Compound  Symmetry  System  expt.  Functional  Remark  Result
Ba5Se4Te  I4/m  on the lattice of Sr5Se4Te  -  r²SCAN  -  bulk modulus B 72 GPa
L12 Pt₃Ti  #221  under uniaxial strain of -3% in the [110] direction, other dimensions fixed  -  WC  doubtful  electronic density of states near the Fermi level (within about 0.2 eV) 0.474 states/eV per atom; Fermi-surface average of v_F 2.475 10⁵ m/s
HfSeI₂  #160  -  -  RS-DDH  -  calculated E_gap 2.69 eV
ordered Al₀.₂Sc₀.₈N  #87  -  -  GGA-PBEsol  -  lowest zone-center optical phonon frequency (negative if imaginary) 103.9 1/cm
barium magnesium tetrafluoride  #63  under uniaxial strain of +3% in the [010] direction, other dimensions fixed  unstrained BaMgF4 (Cmc21): optical gap 9.5 eV (absorption onset from transmission and excitation spectra)  HSE  -  calculated E_gap 8.95 eV
ScCo₂O₆  #162  -  -  HSE  -  largest local magnetic moment (spin contribution) 0.356 Bohr magnetons
V₂PtTe₆  #12  -  -  MS-B86bl  doubtful: it includes the strain energy of another functional's geometry  enthalpy of formation -0.36 eV atom⁻¹
RuNb  #129  -  -  MS-B86bl  -  calculated E_gap 0.00 eV
VAg₃Sc₃Te₈  #166  -  -  GGA-PBEsol  -  electronic density of states near the Fermi level (within about 0.4 eV) 0.415 states/eV per atom; spin polarization near the Fermi level 49.72 %; largest local magnetic moment (spin contribution) 1.785 Bohr magnetons
Zn₂MgCa₃N₂Sb₂  #6  -  -  PET-OMat-S (machine-learned potential)  -  mean atomic volume 20.9 Å3/atom
B2 cobalt monosilicide  -  +0.8% [001] uniaxial strain  -  rSCAN  doubtful: the average over energy may be far from the value at the Fermi level itself, and can even change the other way  electronic density of states near the Fermi level (within about 0.2 eV) 0.520 states/eV per atom
CaInAlSe4  I-4  -1% biaxial strain in the (100) plane  -  GLLB-SC  -  effective mass of electrons 0.34 m_e
ordered In₀.₄Al₀.₆P  #160  (0001)-plane biaxial strain: -2%  -  DFT-LDA  -  hole effective mass (harmonic mean over directions) 0.291 m_e
MnVBaP₂  #5  -  -  MACE-MPA-0 (machine-learned potential)  -  bulk modulus B 67 GPa
ordered Pb₃Si₀.₅Ge₀.₅O  #123  with the lattice vectors of Ca₆SiGeO₂  -  GGA-PBEsol  -  electronic density of states near the Fermi level (within about 0.2 eV) 0.177 states/eV per atom
SnZrSi₂O₈  #82  (001)-plane biaxial strain: +1.5%  -  DFT-LDA  -  effective mass of electrons 0.48 m_e
TeAsBr  #156  with the lattice vectors of TeAsI  -  TASK  -  effective mass of electrons 0.28 m_e
Hg₂Cd₄SeSTe₄  #21  +1% biaxial strain in (001), no Poisson relaxation  -  Stillinger-Weber (force field)  -  ΔE vs. the undeformed cell 2.010 meV atom⁻¹; direction-averaged in-plane stress σ_ip (positive for tension) 1.016 GPa
PtZrHfS₆  #8  -  -  r2SCAN+rVV10  -  lattice parameter a 13.44 Å; cell length b 3.613 Å; lattice parameter c 8.253 Å; density 5.671 g cm⁻³; mean NN distance 2.465 Å; angle between the a and c axes of the conventional cell 106.2 deg
Cu₂Co  #164  (0001)-plane biaxial strain: +1.5%  -  GGA-PBEsol  -  lattice parameter a 2.515 Å; lattice parameter c 6.147 Å; density 9.174 g cm⁻³; mean NN distance 2.502 Å; d_min(Cu–first shell) 2.502 Å; longest Cu–X distance (X = first-shell neighbor) 2.529 Å
IrTaO₄  #31  -  -  SCAN  doubtful: the gap is so narrow that the bands may be crossed or inverted  calculated lowest direct bandgap 0.143 eV
C₄H₂N₁₀O₇  #7  P = 1.5 GPa  C4H2N10O7 (Pc) at ambient pressure: volume 10.80 Å³/atom (173 K, diffraction)  PET-OMAD-S+D3(BJ) (machine-learned potential)  -  mean atomic volume 9.9 Å3/atom
CrFCl2  Immm  +2% biaxial strain in the (001) plane  -  r2SCAN+rVV10  -  lattice parameter a 3.446 Å; cell length b 3.911 Å; lattice parameter c 11.28 Å; density 3.099 g cm⁻³; mean NN distance 2.151 Å; d_min(Cr–first shell) 1.955 Å
Pt₃SSe₅  #157  +0.5% [11-20] uniaxial strain  -  r2SCAN+D3(BJ)  -  calculated E_gap 0.00 eV